Relaxed structures from a DFT study of C on O's site in SrBi2Ta2O9 (Cmc21)

They can include metastable forms and reference structures, such as a clean host or a free molecule. Learned potentials proposed many of the starting structures, and made any amorphous part.

A periodic cell (Bi16CO71Sr8Ta16, charge +6), relaxed in r2SCAN with forces of up to 0.99 eV/Å left:
112
Lattice="0 0 -11.1166 0 11.1055 -5.5583 12.5713 -2.7764 0" pbc="T T T"
O 10.474 8.389 -15.484
O 1.743 8.361 -15.386
O 6.316 8.666 -15.183
O 8.642 4.601 -14.115
O 0.023 6.708 -14.06
O 4.003 7.384 -14.07
Ta 10.523 4.173 -13.973
Ta 2.13 6.955 -13.984
Sr 0.015 9.666 -13.988
Bi 5.121 4.193 -13.582
Bi 7.669 6.846 -13.49
Bi 5.012 9.566 -13.435
O 10.467 2.682 -12.727
O 2.158 5.462 -12.733
O 10.429 8.229 -12.722
O 1.726 2.679 -12.605
O 10.903 5.494 -12.605
O 1.724 8.271 -12.6
O 6.232 2.65 -12.386
O 6.365 5.515 -12.329
O 6.339 8.263 -12.316
Bi 4.602 1.446 -11.647
O 8.658 0.944 -11.387
O 3.962 3.661 -11.396
O 0.043 4.378 -11.296
O 8.661 6.414 -11.284
O 4.011 9.327 -11.349
O 0.021 9.971 -11.272
Sr 12.564 -1.417 -11.217
Ta 10.507 1.35 -11.221
Ta 2.107 4.154 -11.223
Sr 0.038 6.911 -11.205
Ta 10.569 6.929 -11.195
Ta 2.152 9.712 -11.24
Bi 7.627 -1.473 -11.095
Bi 7.698 4.499 -10.771
Bi 5.062 7.079 -10.818
O 2.144 0.074 -9.946
O 10.485 2.816 -9.943
O 2.188 5.595 -9.944
O 10.431 8.386 -9.928
O 10.891 0.01 -9.829
O 1.72 2.801 -9.829
O 10.925 5.576 -9.839
O 1.801 8.375 -9.83
O 6.267 5.563 -9.564
O 6.3 8.35 -9.565
O 5.802 0.983 -9.435
C 5.254 1.848 -8.659
O 3.962 1.914 -8.552
O 8.654 4.576 -8.607
O 8.592 -0.98 -8.504
O 0.039 1.104 -8.472
O 0.043 6.701 -8.521
Ta 10.444 -1.39 -8.438
Ta 1.95 1.387 -8.443
Sr 0.009 4.183 -8.427
Ta 10.502 4.161 -8.443
Ta 2.077 6.973 -8.443
O 4.026 7.145 -8.418
Sr 0.01 9.687 -8.402
O 5.966 2.687 -7.99
Bi 7.628 6.704 -7.987
Bi 5.003 9.404 -8.027
Bi 7.935 1.032 -7.862
Bi 4.668 4.685 -7.903
O 2.197 -0.095 -7.199
O 10.482 2.67 -7.182
O 2.121 5.44 -7.195
O 10.51 8.252 -7.16
O 10.875 -0.07 -7.073
O 10.871 5.479 -7.053
O 1.733 8.266 -7.051
O 1.72 2.704 -7.037
O 6.359 -0.024 -6.806
O 6.266 5.505 -6.764
O 6.393 8.26 -6.788
O 4.011 3.923 -5.866
O 8.658 1.009 -5.802
O 8.625 6.597 -5.772
O 3.973 9.326 -5.796
O 0.017 4.369 -5.697
Ta 10.523 6.912 -5.656
O 0.017 9.927 -5.718
Sr 12.567 -1.377 -5.631
Ta 10.558 1.391 -5.627
Ta 2.143 4.159 -5.65
Sr 0.031 6.934 -5.627
Ta 2.12 9.693 -5.639
Bi 7.505 -1.228 -5.17
Bi 7.652 4.484 -5.067
Bi 5.002 7.25 -5.089
Bi 4.943 1.505 -4.876
O 2.215 0.076 -4.414
O 10.471 2.841 -4.377
O 2.143 5.631 -4.381
O 10.847 0.018 -4.264
O 1.845 2.81 -4.273
O 10.874 5.579 -4.284
O 6.277 2.967 -4.066
O 6.237 0.046 -3.923
O 6.348 5.779 -3.923
O 0.049 1.118 -3.004
Ta 10.422 -1.376 -2.866
Ta 1.993 1.361 -2.884
Sr 0.035 4.175 -2.853
O 8.579 -1.028 -2.821
O 4.026 1.637 -2.821
Bi 7.652 1.202 -2.314
O 2.132 -0.097 -1.607
O 10.932 -0.071 -1.513
O 6.272 -0.124 -1.16

A periodic cell (Bi16CO71Sr8Ta16, charge +5, atomic moments summing to 0.7 μB), relaxed in r2SCAN with forces of up to 0.67 eV/Å left:
112
Lattice="0 0 -11.1166 0 11.1055 -5.5583 12.5713 -2.7764 0" pbc="T T T"
O 10.476 8.413 -15.464
O 1.77 8.386 -15.393
O 6.286 8.574 -15.187
O 8.642 4.563 -14.06
O 0.033 6.737 -14.095
Ta 10.501 4.185 -13.979
Sr 12.565 6.904 -14.011
Ta 2.09 6.961 -13.996
O 3.997 7.329 -14.048
Bi 5.136 4.218 -13.662
Bi 7.652 6.834 -13.531
Bi 4.932 9.362 -13.408
O 2.093 5.469 -12.751
O 10.532 2.707 -12.705
O 10.409 8.266 -12.723
O 1.711 2.686 -12.6
O 10.914 5.511 -12.619
O 1.711 8.281 -12.612
O 6.22 2.673 -12.419
O 6.383 5.488 -12.364
O 6.346 8.21 -12.293
Bi 4.489 1.543 -11.8
O 3.96 3.736 -11.483
O 8.622 1.009 -11.376
O 8.666 6.44 -11.305
O 3.977 9.243 -11.286
O 0.011 9.999 -11.315
Sr 12.556 -1.386 -11.226
Ta 10.449 1.363 -11.216
Ta 2.096 4.17 -11.233
O 0.057 4.345 -11.231
Sr 0.018 6.899 -11.205
Ta 10.577 6.956 -11.221
Ta 2.133 9.695 -11.226
Bi 7.507 -1.387 -11.063
Bi 7.728 4.527 -10.821
Bi 5.039 7.013 -10.705
O 2.223 0.084 -9.959
O 2.194 5.638 -9.974
O 10.475 2.829 -9.937
O 10.922 5.595 -9.852
O 10.449 8.392 -9.93
O 10.862 0.013 -9.829
O 1.864 2.804 -9.808
O 1.705 8.385 -9.837
O 5.544 0.333 -9.675
O 6.317 8.363 -9.558
O 6.325 5.55 -9.547
C 5.289 1.193 -8.834
O 8.656 4.586 -8.584
O 8.521 -0.943 -8.473
O 0.091 1.126 -8.474
Ta 1.953 1.349 -8.451
Sr 0.015 4.173 -8.459
O 0.029 6.688 -8.518
Ta 2.098 6.966 -8.453
O 3.993 7.309 -8.527
Ta 10.314 -1.337 -8.444
O 4.218 1.724 -8.446
Ta 10.514 4.188 -8.447
Sr 0.009 9.721 -8.403
Bi 4.971 9.464 -8.07
Bi 7.652 6.765 -7.996
Bi 7.736 1.27 -7.707
Bi 5.013 4.237 -7.704
O 2.238 -0.116 -7.198
O 10.468 2.702 -7.169
O 2.138 5.454 -7.21
O 10.543 8.288 -7.153
O 10.878 -0.053 -7.079
O 10.878 5.517 -7.058
O 1.71 8.269 -7.064
O 1.853 2.701 -7.049
O 6.385 2.82 -6.758
O 6.369 8.301 -6.806
O 6.28 -0.005 -6.726
O 6.305 5.604 -6.713
O 3.966 9.3 -5.881
O 8.647 1.068 -5.771
O 4.037 3.982 -5.759
O 0.035 4.371 -5.753
O 8.632 6.681 -5.808
Sr 0.001 1.417 -5.653
Ta 10.564 1.398 -5.651
Ta 2.128 4.193 -5.672
Ta 10.508 6.95 -5.652
Ta 2.127 9.704 -5.672
O 0.033 9.954 -5.692
Sr 0.019 6.962 -5.643
Bi 7.522 -1.262 -5.169
Bi 5.144 1.563 -5.18
Bi 5.019 7.196 -5.185
Bi 7.649 4.41 -5.134
O 2.164 0.075 -4.419
O 10.509 2.834 -4.369
O 2.122 5.649 -4.404
O 10.856 0.033 -4.285
O 1.808 2.842 -4.288
O 10.843 5.59 -4.292
O 6.294 0.1 -3.986
O 6.367 2.942 -4.01
O 6.349 5.743 -3.966
O 0.039 1.161 -3.007
Ta 10.434 -1.359 -2.876
O 8.586 -1.054 -2.887
Ta 2.011 1.393 -2.928
O 3.987 1.699 -2.809
Sr 0.017 4.186 -2.842
Bi 7.59 1.251 -2.392
O 2.12 -0.078 -1.627
O 10.899 -0.039 -1.514
O 6.232 -0.08 -1.235

A periodic cell (Bi16CO71Sr8Ta16, charge -2), relaxed in r2SCAN with forces of up to 0.22 eV/Å left:
112
Lattice="0 0 -11.1166 0 11.1055 -5.5583 12.5713 -2.7764 0" pbc="T T T"
O 10.474 8.432 -15.549
O 1.702 8.386 -15.385
O 6.262 8.407 -15.139
O 12.54 3.905 -14.08
O 8.631 4.587 -14.089
O 3.961 7.288 -14.099
Ta 10.481 4.173 -14.005
Ta 2.116 6.947 -14.04
Sr 0.02 9.719 -13.981
Bi 5.028 3.971 -13.506
Bi 7.552 6.742 -13.511
Bi 5.018 9.524 -13.544
O 10.406 2.659 -12.782
O 2.093 5.445 -12.778
O 10.472 8.225 -12.784
O 1.708 2.675 -12.586
O 10.88 5.479 -12.609
O 1.701 8.257 -12.617
O 6.317 2.73 -12.331
O 6.26 5.475 -12.307
O 6.308 8.241 -12.337
O 8.635 6.575 -11.359
O 8.606 0.987 -11.303
O 12.538 1.642 -11.338
O 3.931 3.78 -11.304
O 3.957 9.328 -11.301
O 0.001 9.965 -11.319
Sr 0.026 1.394 -11.18
Ta 10.461 1.38 -11.232
Ta 2.088 4.163 -11.22
Sr 0.018 6.938 -11.207
Ta 10.479 6.933 -11.237
Ta 2.113 9.712 -11.248
Bi 7.477 -1.211 -10.759
Bi 5.052 7.11 -10.766
Bi 7.49 4.26 -10.733
Bi 4.748 1.455 -10.56
C 2.533 0.242 -10.117
O 10.404 2.879 -10.005
O 2.098 5.685 -10.02
O 10.459 8.425 -9.993
O 10.878 0.07 -9.828
O 1.664 2.944 -9.783
O 10.875 5.622 -9.84
O 1.692 8.404 -9.842
O 6.286 5.657 -9.555
O 6.32 8.403 -9.566
O 6.186 0.034 -9.492
O 6.321 2.892 -9.457
O 12.54 3.879 -8.582
Ta 10.468 -1.369 -8.455
O 8.626 -1.017 -8.548
O 0.039 1.133 -8.543
Ta 2.132 1.344 -8.533
Ta 10.488 4.176 -8.456
O 8.64 4.572 -8.533
Ta 2.099 6.967 -8.451
O 3.957 7.307 -8.544
O 3.994 1.95 -8.425
Sr 0.011 4.163 -8.387
Sr 0.023 9.732 -8.422
Bi 7.501 1.234 -7.961
Bi 5.048 4.007 -7.977
Bi 7.58 6.756 -7.991
Bi 4.991 9.49 -7.965
O 2.128 -0.095 -7.189
O 10.429 2.665 -7.226
O 2.1 5.463 -7.204
O 10.486 8.214 -7.22
O 10.883 -0.079 -7.051
O 10.908 5.481 -7.053
O 1.611 8.219 -7.112
O 1.66 2.765 -6.999
O 6.232 -0.077 -6.762
O 6.334 5.474 -6.755
O 6.325 8.21 -6.793
O 6.319 2.706 -6.727
O 3.948 9.127 -5.922
O 8.619 0.994 -5.803
O 8.659 6.569 -5.768
Sr 0.03 1.385 -5.653
Ta 10.474 1.389 -5.671
O 12.52 1.662 -5.713
O 3.976 3.827 -5.719
Ta 2.123 4.121 -5.699
Ta 10.5 6.934 -5.674
Ta 2.147 9.755 -5.654
O 0.046 9.99 -5.718
Sr 0.037 6.938 -5.636
Bi 7.53 -1.197 -5.183
Bi 5.031 1.566 -5.191
Bi 7.554 4.334 -5.169
Bi 5.038 7.074 -5.241
O 2.117 0.126 -4.469
O 10.387 2.887 -4.435
O 2.073 5.656 -4.422
O 10.848 0.064 -4.273
O 1.703 2.858 -4.255
O 10.891 5.616 -4.281
O 6.265 0.106 -4.001
O 6.31 2.858 -3.98
O 6.285 5.622 -3.976
O 8.617 -1.059 -2.994
O 0.003 1.155 -2.985
O 3.957 1.771 -2.982
Ta 10.468 -1.376 -2.896
Ta 2.108 1.38 -2.898
Sr 0.02 4.161 -2.869
Bi 7.472 1.234 -2.35
O 2.127 -0.191 -1.785
O 10.854 -0.078 -1.492
O 6.211 -0.121 -1.198

A periodic cell (Bi16CO71Sr8Ta16), relaxed in r2SCAN with forces of up to 0.50 eV/Å left:
112
Lattice="0 0 -11.1166 0 11.1055 -5.5583 12.5713 -2.7764 0" pbc="T T T"
O 3.675 10.127 -16.072
O 10.397 8.396 -15.522
O 6.267 8.404 -15.157
O 12.532 3.902 -14.065
O 8.613 4.548 -14.15
Ta 2.106 6.913 -14.055
O 3.945 7.302 -14.102
Ta 10.472 4.163 -14.033
Sr 12.57 6.914 -13.982
Bi 5.02 9.524 -13.579
Bi 5.027 3.94 -13.511
Bi 7.568 6.747 -13.501
O 1.698 2.738 -12.656
O 10.396 2.701 -12.742
O 2.082 5.489 -12.724
O 1.707 8.284 -12.655
O 10.507 8.254 -12.749
O 10.847 5.491 -12.646
O 6.325 2.703 -12.319
O 6.276 5.443 -12.341
O 6.324 8.236 -12.347
O 8.615 6.58 -11.389
Sr 12.532 -1.332 -11.267
O 8.595 1.011 -11.333
O 12.532 1.618 -11.322
O 3.953 3.802 -11.325
Ta 2.09 4.12 -11.262
Ta 10.476 6.923 -11.252
O 12.549 7.138 -11.274
O 3.965 9.312 -11.277
Ta 2.119 9.688 -11.268
Ta 10.455 1.391 -11.24
Sr 0.005 6.927 -11.249
Bi 7.479 -1.223 -10.788
Bi 7.516 4.314 -10.759
Bi 5.026 7.107 -10.804
Bi 4.898 1.573 -10.589
O 2.065 5.593 -9.953
O 10.86 0.042 -9.86
O 1.698 2.815 -9.897
O 10.435 2.85 -9.942
O 10.844 5.571 -9.867
O 1.672 8.333 -9.858
O 10.45 8.363 -9.946
C 2.817 -0.089 -9.846
O 6.301 5.69 -9.581
O 6.299 8.434 -9.583
O 6.246 0.072 -9.519
O 6.303 2.913 -9.514
O 0.072 1.085 -8.628
Ta 2.163 1.273 -8.596
O 3.96 7.279 -8.634
Ta 10.465 -1.38 -8.483
O 8.63 -1.007 -8.503
O 12.57 3.932 -8.469
Sr 0.041 4.144 -8.458
O 8.628 4.604 -8.469
Ta 2.124 6.92 -8.517
Sr 12.554 6.958 -8.545
O 4.019 1.971 -8.434
Ta 10.47 4.187 -8.446
Bi 5.111 9.617 -8.171
Bi 7.538 1.213 -7.976
Bi 4.985 3.971 -7.964
Bi 7.503 6.774 -7.997
O 10.444 2.698 -7.177
O 2.129 5.501 -7.158
O 10.488 8.246 -7.17
O 10.924 -0.068 -7.097
O 1.737 2.743 -7.085
O 10.917 5.539 -7.059
O 1.808 8.297 -7.072
O 2.077 -0.026 -7.037
O 6.261 -0.065 -6.767
O 6.324 2.721 -6.753
O 6.208 8.289 -6.786
O 6.258 5.531 -6.712
O 8.632 0.957 -5.803
Sr 0.059 1.346 -5.724
Ta 10.492 1.347 -5.699
O 12.561 1.601 -5.745
O 3.988 3.797 -5.735
Ta 2.115 4.083 -5.742
Sr 12.568 4.074 -5.689
O 8.577 6.588 -5.745
Ta 10.393 6.924 -5.679
Ta 1.873 9.687 -5.718
O 0.01 10.062 -5.607
Bi 7.562 -1.19 -5.253
Bi 5.03 1.573 -5.234
Bi 7.541 4.289 -5.197
Bi 5.09 6.977 -5.215
O 10.449 2.815 -4.409
O 2.079 5.575 -4.381
O 2.09 -0.014 -4.309
O 10.864 0.009 -4.316
O 1.712 2.78 -4.31
O 10.874 5.589 -4.324
O 1.64 8.298 -4.341
O 6.241 0.039 -3.995
O 6.317 2.829 -4
O 6.249 5.605 -4.006
O 12.562 -1.625 -2.963
O 8.611 -1.047 -3.012
O 3.955 1.73 -2.99
Ta 10.46 -1.38 -2.912
Ta 2.098 1.38 -2.925
Sr 0.009 4.154 -2.917
Bi 7.542 1.237 -2.355
O 2.065 -0.062 -1.577
O 10.827 -0.04 -1.528
O 6.256 -0.121 -1.254

A periodic cell (Bi16CO71Sr8Ta16, charge +2), relaxed in r2SCAN with forces of up to 0.22 eV/Å left:
112
Lattice="0 0 -11.1166 0 11.1055 -5.5583 12.5713 -2.7764 0" pbc="T T T"
O 1.708 8.364 -15.45
O 10.483 8.366 -15.486
O 6.259 8.414 -15.165
O 12.565 3.92 -14.107
O 8.621 4.544 -14.131
O 3.942 7.32 -14.056
Ta 10.472 4.172 -14.029
Ta 2.103 6.942 -14.011
Sr 12.528 6.949 -13.975
Bi 5.051 3.977 -13.533
Bi 7.581 6.747 -13.518
Bi 5.049 9.516 -13.511
O 2.085 5.441 -12.762
O 10.481 2.723 -12.711
O 10.864 5.51 -12.651
O 10.496 8.271 -12.719
O 1.704 2.688 -12.637
O 1.671 8.266 -12.64
O 6.337 2.685 -12.334
O 6.294 5.445 -12.349
O 6.347 8.232 -12.334
O 8.599 1.015 -11.369
O 3.969 3.815 -11.359
O 8.615 6.573 -11.373
O 12.565 1.562 -11.277
Ta 2.107 4.101 -11.291
Ta 10.471 6.921 -11.251
O 3.953 9.307 -11.319
Ta 2.102 9.665 -11.254
O -0.001 9.95 -11.293
Sr 12.504 -1.348 -11.236
Ta 10.443 1.376 -11.24
Sr 12.543 4.115 -11.242
Bi 7.491 -1.238 -10.799
Bi 5.1 1.631 -10.752
Bi 5.041 7.077 -10.81
Bi 7.584 4.366 -10.736
O 3.558 -0.756 -10.388
O 2.072 5.552 -9.98
C 2.579 -0.059 -9.916
O 10.834 0.026 -9.856
O 1.783 2.709 -9.902
O 10.432 2.82 -9.923
O 10.85 5.558 -9.883
O 1.695 8.334 -9.883
O 10.465 8.347 -9.92
O 6.299 0.111 -9.566
O 6.305 5.686 -9.577
O 6.306 8.42 -9.587
O 6.344 2.904 -9.525
O 3.949 7.27 -8.651
O 0.078 1.138 -8.568
Sr 12.512 6.931 -8.555
Ta 10.446 -1.375 -8.465
O 8.611 -1.041 -8.51
Sr 12.558 1.388 -8.461
O 12.565 3.924 -8.512
O 8.62 4.59 -8.518
Ta 2.125 6.865 -8.537
Ta 2.126 1.474 -8.37
O 3.987 1.917 -8.353
Ta 10.462 4.176 -8.45
Bi 5.108 9.605 -8.202
Bi 7.549 1.216 -7.99
Bi 5.001 3.958 -7.957
Bi 7.488 6.795 -7.998
O 2.136 -0.137 -7.262
O 2.133 5.44 -7.204
O 10.897 -0.049 -7.088
O 10.458 2.713 -7.149
O 10.87 5.536 -7.067
O 1.76 8.212 -7.109
O 10.449 8.258 -7.142
O 1.666 2.754 -6.999
O 6.287 -0.071 -6.77
O 6.338 2.722 -6.756
O 6.196 8.293 -6.794
O 6.249 5.527 -6.712
O 8.622 0.97 -5.758
O 3.964 3.782 -5.753
Ta 1.832 9.616 -5.803
Ta 10.471 1.352 -5.677
O 12.57 1.62 -5.703
Sr 12.519 4.079 -5.675
Ta 2.108 4.167 -5.65
O 8.547 6.611 -5.705
Ta 10.364 6.918 -5.677
O 0.002 10.01 -5.739
Sr 12.549 -1.406 -5.643
Bi 7.575 -1.202 -5.26
Bi 5.034 1.571 -5.233
Bi 7.55 4.277 -5.208
Bi 5.093 6.972 -5.213
O 2.107 0.05 -4.42
O 10.442 2.809 -4.378
O 2.128 5.657 -4.417
O 10.863 0.001 -4.301
O 1.714 2.824 -4.269
O 10.877 5.584 -4.329
O 6.246 0.023 -3.997
O 6.328 2.83 -4
O 6.256 5.6 -4.003
O 8.603 -1.041 -2.989
O 3.956 1.732 -3.009
Ta 10.447 -1.388 -2.893
O 0.009 1.113 -2.943
Ta 2.107 1.382 -2.93
Sr 12.545 1.384 -2.888
Bi 7.557 1.204 -2.406
O 2.169 -0.113 -1.602
O 10.842 -0.043 -1.525
O 6.225 -0.095 -1.244

A periodic cell (Bi16CO71Sr8Ta16, charge +2, atomic moments summing to 1.3 μB), relaxed in r2SCAN with forces of up to 0.32 eV/Å left:
112
Lattice="0 0 -11.1166 0 11.1055 -5.5583 12.5713 -2.7764 0" pbc="T T T"
O 3.611 10.263 -15.962
O 1.706 8.354 -15.455
O 10.45 8.371 -15.502
O 6.265 8.406 -15.16
O 8.613 4.539 -14.156
O 12.56 3.934 -14.099
O 3.952 7.3 -14.074
Ta 10.465 4.168 -14.034
Ta 2.111 6.938 -14.018
Sr 12.534 6.92 -13.966
Bi 5.047 3.964 -13.538
Bi 7.573 6.745 -13.521
Bi 5.055 9.507 -13.528
O 10.448 2.723 -12.721
O 2.079 5.475 -12.743
O 10.844 5.506 -12.653
O 10.52 8.266 -12.731
O 1.697 2.716 -12.633
O 1.701 8.297 -12.649
O 6.345 2.695 -12.338
O 6.29 5.443 -12.349
O 6.34 8.225 -12.333
O 8.598 1.015 -11.365
O 3.962 3.805 -11.357
O 8.606 6.585 -11.377
Sr 12.505 -1.323 -11.257
O 12.548 1.597 -11.296
Ta 2.103 4.103 -11.282
Ta 10.464 6.924 -11.251
O 12.556 7.142 -11.268
O 3.959 9.309 -11.295
Ta 10.447 1.389 -11.238
Sr 12.549 4.14 -11.249
Ta 2.114 9.679 -11.247
Bi 7.489 -1.246 -10.807
Bi 5.074 1.616 -10.764
Bi 7.566 4.35 -10.754
Bi 5.035 7.076 -10.817
O 2.092 5.593 -9.986
O 10.839 0.03 -9.857
O 1.728 2.809 -9.863
O 10.432 2.83 -9.921
O 10.828 5.56 -9.878
O 1.679 8.34 -9.859
O 10.463 8.354 -9.925
C 2.751 -0.061 -9.837
O 6.284 0.092 -9.564
O 6.289 5.666 -9.576
O 6.303 8.411 -9.586
O 6.339 2.891 -9.539
O 0.095 1.089 -8.64
Ta 2.12 6.876 -8.555
Sr 12.507 6.948 -8.574
O 3.945 7.295 -8.626
Ta 10.44 -1.379 -8.478
O 8.612 -1.047 -8.504
Sr 12.554 1.401 -8.461
O 12.569 3.936 -8.497
O 8.616 4.587 -8.49
Ta 2.098 1.439 -8.417
O 3.971 1.88 -8.447
Ta 10.457 4.184 -8.445
Bi 5.107 9.603 -8.199
Bi 7.546 1.211 -8.003
Bi 4.999 3.952 -7.977
Bi 7.481 6.777 -8.001
O 10.467 2.71 -7.152
O 2.12 5.478 -7.181
O 10.922 -0.066 -7.098
O 2.083 -0.02 -7.072
O 10.895 5.545 -7.062
O 1.756 8.267 -7.092
O 10.482 8.257 -7.146
O 1.673 2.752 -7.047
O 6.288 -0.082 -6.777
O 6.318 2.697 -6.775
O 6.199 8.292 -6.791
O 6.231 5.51 -6.731
O 8.632 0.957 -5.776
O 3.957 3.762 -5.775
Ta 1.831 9.614 -5.809
Ta 10.477 1.341 -5.688
Sr 0.005 1.353 -5.654
Sr 12.522 4.067 -5.675
Ta 2.105 4.153 -5.678
O 0.004 4.379 -5.716
O 8.545 6.601 -5.727
Ta 10.355 6.918 -5.68
O 0.034 10.041 -5.664
Bi 7.575 -1.205 -5.265
Bi 5.032 1.56 -5.231
Bi 7.535 4.271 -5.215
Bi 5.096 6.971 -5.211
O 10.458 2.802 -4.388
O 2.12 5.625 -4.402
O 2.1 -0.003 -4.316
O 10.867 -0.002 -4.305
O 1.722 2.804 -4.283
O 10.872 5.589 -4.333
O 6.251 0.018 -4.002
O 6.32 2.827 -4.014
O 6.255 5.597 -4.013
O 8.605 -1.04 -2.982
O 3.96 1.743 -2.994
Ta 10.45 -1.382 -2.895
O 0.01 1.133 -2.935
Ta 2.11 1.387 -2.923
Sr 12.555 1.389 -2.895
Bi 7.567 1.199 -2.4
O 2.154 -0.064 -1.535
O 10.836 -0.032 -1.528
O 6.24 -0.099 -1.248

A periodic cell (Bi16CO71Sr8Ta16, charge +4), relaxed in r2SCAN with forces of up to 0.45 eV/Å left:
112
Lattice="0 0 -11.1166 0 11.1055 -5.5583 12.5713 -2.7764 0" pbc="T T T"
O 3.758 10.208 -16.141
O 10.353 8.364 -15.452
O 1.766 8.394 -15.413
O 6.333 8.402 -15.146
O 8.603 4.486 -14.165
O 0.001 6.759 -14.115
O 3.971 7.269 -14.06
Ta 10.464 4.159 -14.021
Ta 2.113 6.967 -13.975
Sr 12.476 6.856 -13.934
Bi 5.077 4.03 -13.566
Bi 7.604 6.757 -13.496
Bi 5.111 9.495 -13.517
O 10.535 2.741 -12.676
O 2.034 5.513 -12.676
O 10.502 8.278 -12.694
O 1.692 2.755 -12.643
O 10.81 5.505 -12.632
O 1.698 8.305 -12.624
O 6.449 2.747 -12.429
O 6.294 5.472 -12.334
O 6.372 8.233 -12.31
O 8.591 1.079 -11.391
O 3.98 3.84 -11.435
Sr 12.463 -1.298 -11.309
Ta 2.134 4.119 -11.275
O 8.591 6.575 -11.32
O 3.954 9.333 -11.317
Ta 10.431 1.394 -11.213
Sr 12.538 4.12 -11.224
O 0.004 4.301 -11.183
Ta 10.454 6.923 -11.224
O 12.548 7.141 -11.243
Ta 2.102 9.675 -11.203
Bi 5.24 1.578 -11.021
Bi 7.518 -1.25 -10.853
Bi 7.571 4.374 -10.751
Bi 5.03 7.101 -10.798
O 1.88 2.684 -9.862
O 10.456 2.821 -9.873
O 2.115 5.536 -9.902
O 10.826 5.559 -9.857
O 1.701 8.325 -9.86
O 10.455 8.348 -9.889
C 3.039 -0.12 -9.846
O 10.764 0.002 -9.834
O 6.345 0.125 -9.658
O 6.282 2.873 -9.57
O 6.319 8.421 -9.59
O 6.255 5.64 -9.524
O 3.648 0.714 -9.075
O 0.025 1.052 -8.676
O 3.951 7.304 -8.605
Sr 12.497 1.472 -8.471
O 8.604 4.589 -8.473
O 0.019 6.75 -8.472
Ta 2.12 6.883 -8.512
Sr 12.511 6.955 -8.547
Ta 10.323 -1.374 -8.445
O 8.519 -1.066 -8.405
Ta 1.812 1.436 -8.361
Ta 10.446 4.212 -8.421
Bi 5.13 9.616 -8.215
Bi 7.506 1.27 -8.063
Bi 5.085 4.145 -8.007
Bi 7.51 6.836 -8.008
O 10.911 -0.065 -7.092
O 2.01 -0.041 -7.125
O 1.676 2.741 -7.083
O 10.495 2.738 -7.119
O 2.115 5.508 -7.127
O 1.777 8.322 -7.064
O 10.492 8.29 -7.099
O 10.897 5.57 -7.047
O 6.269 -0.043 -6.815
O 6.255 2.71 -6.847
O 6.224 5.529 -6.776
O 6.236 8.336 -6.779
O 8.617 1 -5.76
O 3.939 3.779 -5.788
O 8.528 6.598 -5.777
Ta 1.828 9.65 -5.764
Ta 10.464 1.345 -5.686
Sr 12.511 4.08 -5.663
O 0.024 4.362 -5.709
Ta 10.34 6.932 -5.655
Sr 12.518 -1.42 -5.559
Ta 2.104 4.204 -5.621
O 0.024 10.057 -5.564
Bi 7.58 -1.169 -5.31
Bi 5.028 1.596 -5.224
Bi 7.579 4.28 -5.197
Bi 5.105 7.016 -5.163
O 10.48 2.782 -4.352
O 2.1 0.001 -4.304
O 10.837 0.004 -4.295
O 1.733 2.788 -4.295
O 2.133 5.611 -4.339
O 10.828 5.582 -4.32
O 6.263 0.042 -4.03
O 6.338 2.835 -4.047
O 6.288 5.613 -4.025
O 8.588 -1.036 -2.968
O 3.971 1.742 -2.962
O 12.563 -1.618 -2.931
Ta 10.438 -1.373 -2.88
Ta 2.118 1.415 -2.901
Sr 12.541 1.405 -2.887
Bi 7.662 1.205 -2.516
O 2.09 0.006 -1.469
O 10.814 -0.004 -1.524
O 6.31 -0.049 -1.306
